Simulation summary

When TiNbMoAl5 (space group P4/mmm) is calculated with DFT-HSE06, the formation energy is -0.32 eV atom⁻¹.
We ran DFT-r2SCAN on Ga2AlN3 (space group I-4m2) and found that its calculated band-gap energy is 2.90 eV. As measured, Ga2AlN3 (alloy, P63mc) has a band gap of 4.09 eV (film, photoluminescence peak).
When PdSn<sub>2</sub> (space group I4/mcm, no. 140) is calculated with DFT-HSE06 (remark: without LO-TO splitting), the top zone-centre optical mode is 183 cm-1.
When Cd<sub>4</sub>SSe<sub>2</sub>Te (space group I-42m, no. 121) is calculated with HISS+SOC, the calculated band-gap energy is 1.77 eV.